With HISS, we obtain for a (001) slab of PtScMg in Pnma, #62 (d_slab = 4.1 Å) (remark: doubtful) a density of states within about 0.2 eV of the Fermi level of 0.464 states/eV per atom. With r²SCAN, we obtain for PtCs2I2Br2 in Pmm2, #25 a shear modulus (Hill average) of 5.30 GPa, a Young's modulus (Hill average) of 13.27 GPa, a Poisson's ratio (Hill average) of 0.251, a longitudinal speed of sound in a polycrystal of 1.899 km/s, a transverse speed of sound in a polycrystal of 1.095 km/s and an elastic Debye temperature of 100.4 K. With r²SCAN, we obtain for In2Zr in I41/amd, #141 a lattice constant a of 4.408 Å, a lattice constant c of 27.36 Å, a density of 8.020 g/cm³, a mean distance to the nearest neighbour of 3.024 Å and a shortest distance between two atoms of 2.992 Å. When In2Zr (I41/amd) is measured, a = 4.385, c = 27.23 Å (cell quoted from ICSD 640720). Calculations on a (110) slab of Sn2Pb3Se2Te3 in C2/m, #12 (d_slab = 8.3 Å) with HSE06 yield a theoretical smallest direct gap of 1.194 eV. Calculations on a (010) slab of CsClF2 in C2/m, #12 (d_slab = 12.1 Å) with PBEsol+D3 (remark: doubtful: it includes the strain energy of another functional's geometry) yield a surface energy of 0.21 J/m2. Calculations on a (110) slab of AlCuCoRu in F-43m, #216 (d_slab = 4.1 Å) with HSE06 yield a density of states within about 0.2 eV of the Fermi level of 0.367 states/eV per atom, a spin polarisation near the Fermi level of -29.35 % and a largest spin moment on one atom of 2.089 μB. Calculations on a (11-20) slab of BiSnAuNi in P3m1, #156 (d_slab = 8.4 Å) with HISS yield a work function of 4.63 eV. Calculations on a (001)-oriented film of MoTa3 (~11 Å thick ({332} of the parent cubic lattice)) with HSE06 yield a theoretical band gap of 0.00 eV.